| Compound | Symmetry | experiment | Method | Volume [A^3/atom] |
|---|---|---|---|---|
| Pd8Au2Ge | C2/m, #12 | - | r2SCAN | 15.4 |
| Sc3GeN2 | C2/m, #12 | - | r2SCAN | 14.2 |
| ordered inverse spinel Zn2TiO4 | - | volume 10.81 Å³/atom (diffraction) | r2SCANh | 10.7 |
| Tb2CI2 | P-3m1, #164 | - | optB86b-vdW | 27.0 |
| 3R-CuAlO2 | - | volume 10.04 Å³/atom (diffraction) | r2SCAN+U | 9.9 |
| CdGa4As4S | R3m, #160 | - | r2SCAN | 23.2 |
| InP | - | volume 25.03 Å³/atom (diffraction) | r2SCANh | 25.6 |
| MgHf3N4 | Pm-3m, #221 | - | r2SCAN | 11.3 |
| Sc3HfN4 | Cmmm, #65 | - | r2SCAN | 11.4 |
| CdZn7O8 | P3m1 | - | HSE06 | 12.4 |
| Bi2Si2O7 | C2/m, #12 | - | r2SCANh | 13.8 |
| Li4Mn3Fe3Sb2O16 | P1, #1 | - | r2SCAN+U | 10.5 |
| MnPtTeO6 | P-31c, #163 | - | r2SCAN+U | 11.8 |
| Rb2Se3 | Cmc21, #36 | volume 34.02 Å³/atom (diffraction) | optB86b-vdW | 32.6 |
| kawazulite (Bi2Te2Se) | - | - | r2SCAN+rVV10 | 33.1 |
| Hg2Sb2O7 | Fd-3m, #227 | - | r2SCAN+rVV10 | 12.7 |
| Sr4N2Cl5 | Immm, #71 | - | vdW-DF3-opt2 | 24.2 |
| Li2HfAs2 | P-3m1, #164 | - | r2SCAN+rVV10 | 18.1 |
| forsterite (Mg2SiO4) | - | volume 10.37 Å³/atom (diffraction) | r2SCAN+U | 10.3 |
| KCaBO3 | C2/c | - | r2SCAN0 | 13.3 |
| BiInTa2O8 | P-1, #2 | - | r2SCAN | 12.8 |
| Hf3Ni2Si3 | Cmcm, #63 | volume 15.35 Å³/atom (diffraction) | r2SCAN | 15.1 |
| Ti4NbC4 | I4/m, #87 | - | r2SCAN | 11.5 |
| Lu2ZrO5 | C2/c, #15 | - | r2SCAN | 13.7 |
| MgZn4Te5 | I-4, #82 | - | r2SCAN+rVV10 | 29.1 |
| Zr6RuBi2 | P-62m, #189 | - | r2SCAN | 22.6 |
| Cd3ZnTe4 | P-43m, #215 | - | r2SCAN+rVV10 | 32.9 |
| Sc4ZrN4 | R-3m, #166 | - | r2SCAN | 13.1 |
| LaBS3 | Pna21 | - | r2SCAN | 21.3 |
| ScPtGe | Pnma, #62 | - | r2SCAN+rVV10 | 17.2 |
| Li2Nb5C3 | R-3m, #166 | - | r2SCAN+rVV10 | 15.0 |
| Zn2SnSiN4 | Pmn21 | - | r2SCAN | 11.7 |